Simulation summary

Q: What does PBEsol give for orthorhombic VAl (Cmmm, no. 65)?
A: The bulk modulus is 154 GPa.

Q: What does r2SCAN give for the hexagonal TaFeB(20-21) surface (P-62m, no. 189)?
A: The surface energy is 3.4 J/m2.

Q: What does r2SCAN give for tetragonal ErTiP (P4/nmm, no. 129) (remark: 4f moments left out; the magnetic order is undecided)?
A: The maximum local magnetic moment is 0.14 Bohr magnetons, the magnetization is 0.11 T and the Fermi-level spin polarization magnitude is 7 %.

Task: estimate the r2SCAN+U result for cubic In2V2O7 (Fd-3m, no. 227).
Answer: formation energy per atom -2.2 eV/atom

Q: What does HSE06 give for cubic Mg6TiO8 (Fm-3m, no. 225)?
A: The formation energy per atom is -2.9 eV/atom.

Task: estimate the r2SCAN result for Cu3ScSe3 (R-3).
Answer: formation energy per atom -0.8 eV/atom

Q: What does r2SCAN give for Ba (Fm-3m)?
A: The cell volume per atom is 67 Å3/atom.
In the lab, Ba (Im-3m) shows a volume of 62.50 Å³/atom (5 K, diffraction).

Task: estimate the HSE06 result for Pt2SeS (P-4m2).
Answer: net magnetization 0.0 μ_B/atom

Task: estimate the r2SCAN result for orthorhombic ScFeP (Pnma, no. 62).
Answer: formation energy per atom -1.1 eV/atom

Task: estimate the r2SCAN result for the cubic Ca12Be17O29(311) surface (F-43m, no. 216) (remark: may be polar).
Answer: surface energy 1.6 J/m2

Task: estimate the HSE06 result for triclinic KCu2AsS3 (P-1, no. 2).
Answer: net magnetization 0.0 μ_B/atom

Q: What does HSE06 give for orthorhombic Sr2Ge?
A: The calculated smallest direct band-gap energy Eg,dir is 0.81 eV and the calculated electronic band gap Eg with SOC included is 0.81 eV.